First-principles data

[PBE] Au2In3Sb (space group R3m): ΔH_f = -0.11 eV atom⁻¹
[LDA] MgLaAlO4 (space group I4mm): ΔH_f = -2.85 eV atom⁻¹
[PET-OMat-S (machine-learned potential)] Ga5AlAs6 (space group Pm): ΔH_f = -0.36 eV atom⁻¹
[LDA] NiAgIn2 (space group C2/m) (remark: doubtful: it includes the strain energy of another functional's geometry): ΔH_f = -0.10 eV atom⁻¹
[PBEsol] SnGaGe2 (space group Pmm2): ΔH_f = 0.12 eV atom⁻¹
[PBE] hafnium(IV) silicate (space group I-4m2) (remark: doubtful: it includes the strain energy of another functional's geometry): ΔH_f = -2.89 eV atom⁻¹ [experiment: HfSiO4 (I41/amd): formation enthalpy -2050 kJ/mol (powder, 298 K, drop solution calorimetry)]
[r²SCAN] Li5ClBr4 (space group I4/mmm) (remark: doubtful: it includes the strain energy of another functional's geometry): ΔH_f = -1.87 eV atom⁻¹
[PET-MAD-S 1.6 (machine-learned potential)] Zr3GeSi2N8 (space group Pm): ΔH_f = -1.13 eV atom⁻¹
[r²SCAN+rVV10] ScInN2 (space group R-3m): ΔH_f = -1.13 eV atom⁻¹
[PW91] NbW3Se6Te2 (space group Pm) (remark: doubtful: it includes the strain energy of another functional's geometry): ΔH_f = -0.50 eV atom⁻¹
[r²SCAN] Sc4Al3N7 (space group C2/m): ΔH_f = -1.78 eV atom⁻¹
[r²SCAN] W2IrPt (space group Pmm2): ΔH_f = -0.28 eV atom⁻¹
[PBE] CaMgAsCl (space group Pmm2): ΔH_f = -1.26 eV atom⁻¹
[PBE] InAlO3 (space group R32): ΔH_f = -2.15 eV atom⁻¹
[LDA] SnGe (space group P63/mmc) (remark: doubtful: it includes the strain energy of another functional's geometry): ΔH_f = 0.16 eV atom⁻¹
[RPBE] Y4SbO4Cl (space group C2/m) (remark: doubtful: it includes the strain energy of another functional's geometry): ΔH_f = -2.88 eV atom⁻¹
[r²SCAN] CoFe (space group R-3m) (remark: doubtful: it includes the strain energy of another functional's geometry): ΔH_f = 0.02 eV atom⁻¹
[r²SCAN] Ca2PBr (space group P-6m2): ΔH_f = -1.60 eV atom⁻¹
[PET-OMAD-S (machine-learned potential)] Pb2TeSe (space group Pmc21) (remark: doubtful: it includes the strain energy of another functional's geometry): ΔH_f = -0.42 eV atom⁻¹
[LDA] tetradymite-type Bi2Se2Te (remark: doubtful: it includes the strain energy of another functional's geometry): ΔH_f = -0.25 eV atom⁻¹ [experiment: formation enthalpy -128 kJ/mol]
[PET-OMAD-S (machine-learned potential)] Cs2SnBrI5 (space group I4mm): ΔH_f = -1.13 eV atom⁻¹
[PBE] Pb3Sn2S2Se3 (space group R-3m): ΔH_f = -0.50 eV atom⁻¹
[PBE] HfGe2SiO8 (space group Pmmm) (remark: doubtful: it includes the strain energy of another functional's geometry): ΔH_f = -2.13 eV atom⁻¹
[BLYP] TiHf (space group Pmm2): ΔH_f = 0.01 eV atom⁻¹
[PBE] Y5VCu5 (space group Cmcm): ΔH_f = -0.14 eV atom⁻¹
[SCAN] TaCoRe (space group P3m1) (remark: doubtful: it includes the strain energy of another functional's geometry): ΔH_f = -0.05 eV atom⁻¹
[LAK] V4C (space group Pm-3m) (remark: doubtful: it includes the strain energy of another functional's geometry): ΔH_f = -0.19 eV atom⁻¹
[PBE+D3] Hg3STe2 (space group P3m1): ΔH_f = -0.10 eV atom⁻¹
[PBE+D3(BJ)] cadmium(II) selenide (space group P63/mmc): ΔH_f = -0.46 eV atom⁻¹ [experiment: CdSe (α (hexagonal), P63mc): formation enthalpy -136 kJ/mol (298 K)]
[PBEsol] AlGaO3 (space group R-3) (remark: doubtful: it includes the strain energy of another functional's geometry): ΔH_f = -2.49 eV atom⁻¹
[PET-OMat-S (machine-learned potential)] Ta3Nb2Ru5 (space group P2/m): ΔH_f = -0.31 eV atom⁻¹
[LDA] PbGe5C2 (space group P3m1): ΔH_f = 1.18 eV atom⁻¹